Computed values

ScIn2GaO6 (space group P-6m2) was studied in PET-OMat-S (machine-learned potential), where its second-order elastic constant C44 equals 73.30 GPa, its polycrystalline Poisson's ratio ν (Hill average) equals 0.319, its polycrystalline P-wave velocity equals 6.489 km/s, its transverse acoustic velocity vT in polycrystalline form equals 3.343 km/s and its θD^el equals 478.6 K. Within PBEsol, Y2ZnFe3 (space group R-3m) is found to have a net magnetization of 0.7 μB/atom. Within optB88-vdW, Zr2MoC (space group P-6m2) is found to have a density of states within about 0.2 eV of the Fermi energy of 1.018 states/eV per atom. Ga2Al3Sb5 (space group R3m) (P = 4 GPa) was studied in DSH, where its calculated lowest direct band-gap energy E_dir equals 1.590 eV. Ta3Ir2NiZnAl2 (space group Amm2) was studied in vdW-DF-cx, where its calculated electronic band gap equals 0.0 eV. Ca3VN3 (space group Cmcm) was studied in SCAN (remark: doubtful: it includes the strain energy of another functional's geometry), where its ΔEf equals -1.3 eV per atom. Within optB88-vdW, HfMoS2Te2 (space group P-3m1) (remark: doubtful: it relaxed to a cell whose proportions differ from the given one's by over 8%) is found to have a cell volume per atom of 23 Å^3/atom. Within LDA+U, cubic perovskite SrFeO3 (uniaxially strained by +4.5% along [001], zero transverse strain) is found to have a density of states within about 0.2 eV of the Fermi energy of 0.307 states/eV per atom, a spin polarization near the Fermi level of 7.60 %, a maximum spin magnetic moment on a single atom of 3.856 μB, an E_strained − E_unstrained of 16.49 meV atom⁻¹ and a uniaxial stress (+ tensile, − compressive) of 10.73 GPa. Experiment gives unstrained SrFeO3 (cubic perovskite, Pm-3m) an ordered moment of 2.7 μB (for Fe, spiral order, near-stoichiometric oxygen). LuIn2Al (space group P4/mmm) was studied in vdW-DF2, where its density of states within about 0.2 eV of the Fermi energy equals 0.422 states/eV per atom, its G_Hill equals 18.83 GPa, its Young's modulus (Voigt–Reuss–Hill average) equals 49.33 GPa, its second-order elastic constant C11 equals 68.32 GPa, its second-order elastic constant C12 equals 29.95 GPa and its second-order elastic constant C13 equals 31.66 GPa. Within LDA, BN (space group P-6m2) (+1% uniaxial strain along [0001]) is found to have a calculated lowest direct band-gap energy E_dir of 4.332 eV. In the lab, BN (hexagonal (h-BN), P63/mmc) shows a smallest direct gap of 6.4 eV (film, 300 K, photocurrent spectroscopy). Within HSE06, WMoRu2 (space group Pmmm) (on the lattice of WMoPt2) is found to have a calculated electronic band gap of 0.0 eV. CsRb2Na3P2 (space group R-3m) was studied in PBEsol, where its ΔEf equals -0.2 eV per atom. Within r2SCAN, VPdNi2Ge2 (space group P4mm) is found to have a lattice parameter a of 3.588 Å, a c lattice constant of 6.199 Å, a theoretical density of 8.741 g cm⁻³, a nearest-neighbor distance averaged over all atoms of 2.414 Å, a shortest Ni–X distance (X in the first shell) of 2.373 Å and a maximum first-shell Ni–neighbour separation r_max of 2.838 Å. Within PBEsol, NiAuTe (space group F-43m) (remark: without LO-TO splitting) is found to have a top zone-centre optical mode of 185 cm-1. BaCuAgGeS3Se (space group P1) was studied in PBEsol, where its minimum optical phonon frequency ω_min at the Γ point (imaginary modes negative) equals 34.77 cm-1. Within HSE06, CeSnO4 (space group P4/mmm) is found to have a mixing enthalpy with respect to Fm-3m CeO2 and Fm-3m SnO2 of 125.9 meV atom⁻¹.